Calculated properties

1. KRuO4 [I41/a]: AM05 maximum local spin moment 0.469 μB; vs measured: ordered moment = 0.57 μB (for Ru, 3.5 K, neutron powder diffraction)
2. YNiC2 [Amm2, No. 38], under biaxial strain of -3% in the (001) plane: DFT (r2SCAN) lattice constant a 3.500 Å, b-axis length 4.355 Å, lattice constant c 6.117 Å, density ρ 6.113 g/cc, mean NN distance 1.808 Å, shortest Ni–neighbor distance in the first coordination shell 1.916 Å; vs measured: YNiC2 (orthorhombic CeNiC2-type, Amm2): a = 3.573, b = 4.508, c = 6.035 Å (Amm2 setting, powder XRD, on the paper's own axes)